DFT results

Within RPBE, D022 tantalum trialuminide in I4/mmm, No. 139 is found to have a density of states N(E) averaged over approximately E$_{F}$ ± 0.2 eV of 0.170 states/eV per atom and an average v$_{F}$ of 3.424 10⁵ m/s. Ba$_{4}$Y$_{2}$ScSbSe$_{10}$ in Cm, No. 8 was studied in optB88-vdW (remark: doubtful: it includes the strain energy of another functional's geometry), where its heat of formation equals -1.93 eV/atom. Within DFT-PBE, Hf$_{2}$ZrTiS$_{8}$ in P2/m, No. 10 is found to have a harmonic mean of the directional hole effective masses of 0.580 m_e. matlockite-type samarium oxychloride (+1.6% equibiaxial strain in (110)) was studied in DFT-PBEsol, where its density of states N(E) averaged over approximately E$_{F}$ ± 0.2 eV equals 2.408 states/eV per atom, its degree of spin polarisation around E$_{F}$ equals 100 %, its maximum site-projected spin moment equals 4.978 μ_B, its strain energy per atom equals 3.897 meV/atom and its average in-plane stress (tensile positive) equals 2.141 GPa. Within DFT (r2SCAN), lanthanum scandate in P3m1, No. 156 is found to have an effective mass of electrons of 1.02 m_e. Within PET-MAD-S 1.6 (machine-learned potential), PbSnS$_{2}$ in Cm, No. 8 (-4.5% (010) biaxial strain, out-of-plane dimension fixed) is found to have a strain energy per atom of 40.93 meV/atom and an average in-plane stress (tensile positive) of -6.456 GPa. LuSnPBr in R3m, No. 160 (-0.75% [0001] uniaxial strain) was studied in DFT (r2SCAN), where its calculated energy gap equals 0.00 eV. In the lab, Sn (alpha-Sn, diamond structure, Fd-3m) shows a highest zone-centre phonon of 197 cm⁻¹ (film, Raman spectroscopy). Within optB88-vdW, alpha-tin (external pressure of 1.5 GPa) (remark: without LO-TO splitting) is found to have a highest optical phonon frequency at Γ of 187 cm-1. La$_{2}$ScAlO$_{6}$ in R$\bar{3}$, No. 148 (in the unit cell of La$_{2}$LuAlO$_{6}$) was studied in DFT (r2SCAN), where its calculated direct band gap equals 4.890 eV. Within PET-OMat-S (machine-learned potential), TaZrCN in P3m1, No. 156 is found to have an average volume per atom of 12.1 Å³ per atom. Ta$_{2}$VCN$_{2}$ in Pm, No. 6 was studied in MACE-MPA-0 (machine-learned potential), where its polycrystalline shear modulus in the Voigt-Reuss-Hill approximation equals 67.80 GPa, its E$_{Hill}$ equals 184.1 GPa, its ν$_{H}$ equals 0.357, its v$_{L}$ (polycrystal) equals 5.151 km/s, its polycrystalline shear wave velocity equals 2.427 km/s and its Debye temperature from elastic wave velocities equals 366.9 K. Within DFT-PBE, Cs2LaYZn2Te6 in #12 (+1% uniaxial strain along [001]) is found to have an effective mass of electrons of 0.35 m_e.